| Compound | Symmetry | Functional | Result | experiment |
|---|---|---|---|---|
| CoGe₂ (cobalt digermanide) | Fm3̄m | DFT (PBEsol) | ρ(300 K) 18 μΩ·cm | CoGe2 (phase not stated): resistivity 35 μΩ cm |
| LiYCu₂P₂ | P3̄m1 | DFT (PBEsol) | magnetic moment 0.0 μB per atom | - |
| full-Heusler Fe₂TiSn | - | r²SCAN+rVV10 | magnetic moment 0.0 μB per atom | - |
| scheelite lanthanum niobate | - | DFT (r2SCAN) | highest Γ-point phonon frequency without LO–TO splitting 807 cm⁻¹; wavenumber of the most intense Raman band in the 120–400 cm⁻¹ region 305 cm⁻¹; Raman scattering efficiency of the strongest peak in the 120–400 cm⁻¹ range 257.5 10⁻⁹ per cm and steradian; Raman efficiency summed over all non-longitudinal modes between 120 and 400 cm⁻¹ 738.9 10⁻⁹ per cm and steradian; fraction of the full spectrum's integrated Raman intensity due to the strongest line from 120 to 400 cm⁻¹ 21 % | LaNbO4 (C2/c): highest zone-centre phonon 803 cm⁻¹ (at room temperature, by Raman spectroscopy, on a polycrystal) |
| K₅Na₅Tl₂O₈ | Pmc2₁ | DFT (r2SCAN) | mass density 4.06 g/cm³; E_hull (compound itself excluded from the hull) 15 meV per atom; cohesive energy per atom 3.12 eV per atom | - |
| RbAu (rubidium auride) | Pm3̄m | DFT (r2SCAN) | formation energy -0.3 eV per atom | - |
| LuTi2O5Br | Cm | DFT (r2SCAN) | calculated Eg 3.1 eV | - |
| aragonite-type lead carbonate | - | DFT (r2SCAN) | mass density 6.58 g/cm³; E_hull (compound itself excluded from the hull) -75 meV per atom; cohesive energy per atom 5.28 eV per atom | density 6.5 g/cm³ (cerussite, approximate value), cohesive energy 2358.3 kJ/mol (298.15 K, atomisation enthalpy at 298 K) |
| Tl₂FeGaSe₄ | I4̄2m | r²SCAN+rVV10 | calculated Eg 0.9 eV | - |
| PNCl2 | I-42d | r²SCAN+D4 | magnetic moment 0.0 μB per atom | - |
| Li2ZrSi2 | I4/mmm | DFT (PBE) | magnetic moment 0.0 μB per atom | - |
| YBO₃ (yttrium borate) | R3̄c | r²SCAN, of the electrons alone, at long wavelengths | real part of the refractive index 1.784; optical anisotropy Δn 0.078 | - |
| La₃GaN | Pm3̄m | r²SCAN+rVV10 | formation energy -1.0 eV per atom | - |
| SrAu₄Zn | Cmmm | r²SCAN+rVV10 | atomic volume 20 Å³/atom | - |
| Li2NH | P21/m | DFT (r2SCAN) | magnetic moment 0.0 μB per atom | - |
| LiCaHg₂ | Fm3̄m | DFT (r2SCAN) | atomic volume 23 Å³/atom | - |